{"formula": "Cd2SeTe", "sg": "Cm", "case": "-2% biaxial strain in the (001) plane", "xc": "HSE06@PBE", "calculated band gap [eV]": 1.07}
{"formula": "LaZrNO2", "sg": "Pmma", "xc": "r2SCAN", "formation energy [eV per atom]": -2.98}
{"formula": "MgZnO2", "sg": "Pmc21", "case": "+2% uniaxial strain along [100]", "xc": "HSE06", "calculated band gap [eV]": 3.82, "observed": "MgZnO2 (alloy, P63mc): band gap 4.5 eV (film)"}
{"formula": "Ti2Si3C5", "sg": "R3m", "case": "+1.6% uniaxial strain along [1-100], other dimensions held", "xc": "r2SCAN", "remark": "doubtful", "mean electron effective mass [electron masses]": 0.76}
{"formula": "hexagonal CsMgCl3", "sg": "P63/mmc", "case": "-2.4% biaxial strain in the (0001) plane", "xc": "r2SCAN+D3(BJ)", "calculated smallest direct gap [eV]": 6.042, "observed": "unstrained CsMgCl3 (P63/mmc): band gap 8.5 eV"}
{"formula": "Hg2SeS", "sg": "P-4m2", "case": "-1.2% biaxial strain in the (100) plane", "xc": "LDA", "lattice constant c [Å]": 5.893, "density [g/cm³]": 8.121, "mean distance to the nearest neighbour [Å]": 2.551, "shortest distance from Hg to its first shell of neighbours [Å]": 2.530, "longest distance from Hg to its first shell of neighbours [Å]": 2.618, "strain normal to the (100) plane [%]": 1.315}
{"formula": "Zr4SiC", "sg": "Imma", "xc": "PBE", "calculated band gap [eV]": 0.00}
{"formula": "Zn2SSe", "sg": "P3m1", "xc": "LDA", "volume [Å³ per atom]": 20.2}
{"formula": "GeSSe", "sg": "P3m1", "xc": "rev-vdW-DF2", "remark": "without LO-TO splitting", "highest zone-center phonon frequency [cm⁻¹]": 333}
{"formula": "Ru3Si2", "sg": "P-6m2", "case": "on the lattice of Ru3Ge2", "xc": "r2SCAN+rVV10", "density of states within about 0.2 eV of the Fermi level [states/eV per atom]": 1.014}
{"formula": "Pd", "sg": "Fm-3m", "case": "at 1.5 GPa", "xc": "r2SCAN", "lattice constant a [Å]": 3.901, "density [g/cm³]": 11.90, "mean distance to the nearest neighbour [Å]": 2.759, "shortest distance from Pd to its first shell of neighbours [Å]": 2.759, "longest distance from Pd to its first shell of neighbours [Å]": 2.759, "change in volume [%]": -0.786, "observed": "Pd (Fm-3m) at ambient pressure: a = 3.88 Å, density 12.02 g/cm³ (wrought metal)"}
{"formula": "C11b WSi2", "case": "-2.25% biaxial strain in the (100) plane", "xc": "r2SCAN", "density of states within about 0.2 eV of the Fermi level [states/eV per atom]": 0.079, "energy relative to the unstrained cell [meV/atom]": 24.83, "mean in-plane stress, positive in tension [GPa]": -13.51}
{"formula": "normal spinel MgAl2O4", "case": "at 10 GPa", "xc": "PBEsol", "lattice constant a [Å]": 7.979, "density [g/cm³]": 3.721, "mean distance to the nearest neighbour [Å]": 1.898, "mean distance from the Al site to its 6 nearest neighbours [Å]": 1.897, "observed": "MgAl2O4 (spinel, Fd-3m) at ambient pressure: a = 8.083 Å (299 K, synthetic), density 3.55 g/cm³ (specific gravity of mineral)"}
{"formula": "HgPbSTe", "sg": "R3m", "xc": "MS2", "remark": "doubtful: it includes the strain energy of another functional's geometry", "formation energy [eV per atom]": -0.22}
{"formula": "LuCo2GeSi", "sg": "I4mm", "xc": "PBE", "volume [Å³ per atom]": 14.8}
{"formula": "HfWTe8", "sg": "P422", "xc": "MACE-MPA-0 (machine-learned potential)", "bulk modulus [GPa]": 36}